Simulation summary

| Formula | Symmetry | Case | Theory | Remark | Result | measured |
|---|---|---|---|---|---|---|
| HfZr5N6 | C2/m | +1.5% uniaxial strain along [010] | r2SCAN | - | average DOS within approximately ±0.4 eV of the Fermi level 0.310 states/eV per atom | - |
| 2H-WSe2 | P63/mmc | at 4 GPa | rev-vdW-DF2 | - | frequency of the lowest Γ-point optical mode (negative values denote imaginary frequencies) 32.79 cm⁻¹ | - |
| GaAlSb2 | Pm | - | PBEsol | - | mean atomic volume 28.9 A^3/atom | - |
| CsF2Rb | R-3m, #166 | - | PET-MAD-S 1.6 (machine-learned potential) | - | ΔEf -2.88 eV per atom | - |
| CdCl4Mg | C2/m, #12 | - | PET-OMAD-S+D3(BJ) (machine-learned potential) | without LO-TO splitting | highest-frequency Γ mode without LO–TO splitting 304 cm⁻¹ | - |
| Al6Cu2Ir | P2/m, #10 | at 8 GPa | r2SCAN | - | average DOS within approximately ±0.2 eV of the Fermi level 0.292 states/eV per atom | - |
| CrNiTe2 | P-3m1, #164 | - | r2SCAN | doubtful | average DOS within approximately ±0.2 eV of the Fermi level 0.438 states/eV per atom; average Fermi velocity 4.200 10⁵ m/s; spin polarisation in the vicinity of the Fermi level 43.35 %; largest single-site spin moment (m_max) 3.014 μB | - |
| Sc7V | P-6m2, #187 | - | PBEsol | - | mean atomic volume 22.2 A^3/atom | - |
| α-cristobalite O2Si | - | -1.5% uniaxial strain along [001] | SevenNet-0 (machine-learned potential) | - | total energy per atom referenced to zero strain 0.444 meV per atom; stress along the uniaxial loading direction (positive for tension) -0.620 GPa | - |
| O3PbRu | Pm-3m, #221 | - | PBEsol | - | mean atomic volume 12.1 A^3/atom | - |
| N2SiZn | R3m, #160 | - | PBE+D3 | - | mean atomic volume 10.6 A^3/atom | - |
| α-PbO2-type O2Ti | - | +0.8% uniaxial strain along [001] | PW91 | - | calculated energy gap 2.55 eV | O2Ti (Pbcn): band gap = 3.18 eV (powder, nanostructure, valence-loss EELS and UV-VIS diffuse reflectance) |
| GeS | Pnma, #62 | on the lattice of GeSe | rVV10 | - | bulk modulus 13 GPa | unstrained GeS (alpha-SnS type, Pnma): bulk modulus = 40.7 GPa |
| rock salt CaS | Fm-3m, #225 | - | PBE | - | calculated energy gap 2.59 eV | band gap = 4.43 eV |
| mu-Co7Nb6 | - | +2% biaxial strain in the (0001) plane | PBEsol | - | average DOS within approximately ±0.4 eV of the Fermi level 1.240 states/eV per atom; spin polarisation in the vicinity of the Fermi level -5.76 %; largest single-site spin moment (m_max) 1.003 μB; total energy per atom referenced to zero strain 12.57 meV per atom; average in-plane stress (σxx + σyy)/2 (tensile > 0) 7.849 GPa | - |
| hcp Ru | P63/mmc | at 8 GPa | PBEsol | - | unit cell dimension a 2.669 Å; lattice parameter c 4.223 Å; crystal density 12.88 g/cm³; nearest-neighbor distance averaged over all atoms 2.614 Å; shortest center-to-vertex distance in the Ru coordination polyhedron 2.614 Å; maximum first-shell bond length around ruthenium 2.669 Å | Ru (cph, P63/mmc) at ambient pressure: density = 12.45 g/cm³ (293 K); Ru (hcp, P63/mmc) at ambient pressure: a = 2.699, c = 4.273 Å |
| AsFHg2 | P-6m2, #187 | +1.5% biaxial strain in the (0001) plane | LAK | - | average DOS within approximately ±0.2 eV of the Fermi level 0.270 states/eV per atom; average Fermi velocity 6.114 10⁵ m/s | - |
| La2O6RuTi | P4/mmm, #123 | - | PBE | - | mean atomic volume 12.5 A^3/atom | - |
| CaO3Sr2 | P-3m1, #164 | +2.4% biaxial strain in the (0001) plane | PBE | - | calculated smallest direct gap 3.508 eV | - |
| ScZr3 | Pm-3m, #221 | - | LDA | - | mean atomic volume 21.5 A^3/atom | - |
| CdZn2O3 | I-4m2 | - | PBEsol | doubtful: it includes the strain energy of another functional's geometry | ΔEf -1.27 eV per atom | - |
| S2Sn | Fd-3m, #227 | -1% uniaxial strain along [110] | PBEsol | - | total energy per atom referenced to zero strain 0.524 meV per atom; stress along the uniaxial loading direction (positive for tension) -0.730 GPa | - |
| L12 AgAu3 | - | +1% biaxial strain in the (001) plane | BLYP | - | calculated energy gap 0.00 eV | - |
| Al4AsP3 | R3m, #160 | - | PBEsol | - | hole conductivity effective mass (directional harmonic mean) 0.327 m_0 | - |